r2SCAN+rVV10 gives AgAs$_2$YZn [No. 156] a ρ of 6.57 g/cm³ and a cohesive energy of 3.81 eV atom⁻¹.
r²SCAN predicts that Co$_4$GaMn$_2$Sn [No. 123] has a volume per atom of 12.3 Å^3/atom.
HSE06, on r2SCAN's cells gives I$_3$MgTl [No. 221] a pressure derivative of the HSE06 energy gap of 101.4 meV per GPa.
r²SCAN predicts that Sr3Fe2O5 [Immm] has a ρ of 5.23 g/cm³, an energy relative to the most stable decomposition products of 50 meV atom⁻¹ and a cohesive energy of 5.29 eV atom⁻¹.
HSE06 predicts that Ba$_3$Mn$_2$O$_6$Zn [No. 5] has a formation energy per atom of -2.23 eV atom⁻¹.
r²SCAN predicts that Al$_4$OsRe$_2$Rh$_2$ [No. 139] has a formation energy per atom of -0.73 eV atom⁻¹.
r²SCAN predicts that Cl$_3$HfN$_3$Ti$_2$ [No. 59] has a magnetic moment per atom of 0.00 μB per atom.
HSE06 gives Fe$_4$Rb$_2$S$_3$Se$_3$ [No. 6] a theoretical direct gap E$_g$^dir of 2.37 eV and a ρ of 3.65 g/cm³.
r²SCAN gives AsCo$_6$Mn$_3$Sn$_2$ [No. 65] a ρ of 9.07 g/cm³, an energy relative to the most stable decomposition products of 5 meV atom⁻¹, a cohesive energy of 4.12 eV atom⁻¹ and a density of states at the Fermi level of 0.28 per eV per atom.
r2SCAN+U predicts that Ag$_2$CuMnO$_4$ [No. 12] has a ρ of 6.83 g/cm³ and an energy relative to the most stable decomposition products of -36 meV atom⁻¹.
r²SCAN gives Al$_4$C$_5$Zr$_2$ [No. 166] a bulk modulus B of 193 GPa.
r2SCAN+U gives Ni$_3$O$_6$Tl [No. 12] a ρ of 6.73 g/cm³.
r²SCAN predicts that GdIr$_4$Ni [No. 47] has a theoretical electronic band gap of 0.00 eV.
r²SCAN predicts that Fe2NiN [C2221] has a volume per atom of 10.3 Å^3/atom.
r²SCAN predicts that D024 Ni$_3$Ti has a volume per atom of 11.4 Å^3/atom. Experiment gives Ni3Ti (P63/mmc) a volume of 11.67 Å³/atom (diffraction).
r2SCAN+U gives SrCo3I8 [P-3m1] a ρ of 4.88 g/cm³ and an energy relative to the most stable decomposition products of 62 meV atom⁻¹.
HSE06 predicts that Rb3AuSi4 [Pmmn] has a theoretical electronic band gap of 1.28 eV.
r2SCAN+U predicts that dolomite-type B$_2$CrO$_6$Yb has a maximum local moment m$_{max}$ of 2.46 μ_B, a saturation magnetization of 0.23 T and an E(lowest non-FM order) − E(FM) of -14 meV per magnetic atom.
DD-r2SCANH with spin-orbit coupling predicts that AlAsTeZn [No. 31] has a theoretical electronic band gap of 2.26 eV.
PBE gives B$_3$Pt$_4$ [No. 8] a shear elastic modulus of 47 GPa and a Young's modulus of 132 GPa.
r2SCAN+rVV10 predicts that InRbSe$_6$Sn$_2$ [No. 1] has a ρ of 4.84 g/cm³, an energy relative to the most stable decomposition products of 7 meV atom⁻¹ and a cohesive energy of 3.37 eV atom⁻¹. Experiment gives InRbSe6Sn2 (trigonal) a density of 4.832 g/cm³ (single crystal, calculated from X-ray cell).
PBE predicts that LiPbPtY [No. 216] has a volume per atom of 20.1 Å^3/atom.
r2SCAN+rVV10 predicts that RbCrI3 [P-1] has a ρ of 4.58 g/cm³ and a cohesive energy of 2.79 eV atom⁻¹.
r²SCAN predicts that FLiSrTe [No. 129] has a volume per atom of 22.1 Å^3/atom.
r²SCAN predicts that Ac4Cu3IrO12 [C2/m] has a volume per atom of 12.6 Å^3/atom.
HSE06 predicts that GaO$_4$Ru [No. 14] has a magnetic moment per atom of 0.00 μB per atom.
r2SCAN+rVV10 gives GaHfSe$_3$ [No. 156] a ρ of 6.41 g/cm³, an energy relative to the most stable decomposition products of 2 meV atom⁻¹ and a cohesive energy of 4.76 eV atom⁻¹.
PBE predicts that B$_2$IrOsY [No. 22] has a theoretical electronic band gap of 0.00 eV.
HSE06 predicts that Cu$_3$IS$_3$Te [No. 160] has a theoretical direct gap E$_g$^dir of 1.71 eV.
r2SCAN+U gives indium manganite (MnInO$_3$) [No. 194] a maximum local moment m$_{max}$ of 3.25 μ_B and a saturation magnetization of 0.00 T. As measured, MnInO3 (P63cm) has an ordered moment of 3.25 μB (for Mn, at 1.5 K, by neutron diffraction, on a powder).
r²SCAN predicts that Li$_3$Sn [No. 225] has a volume per atom of 17.7 Å^3/atom.
r2SCAN+U gives molybdenum(III) oxide (Mo$_2$O$_3$) [No. 60] a formation energy per atom of -1.91 eV atom⁻¹.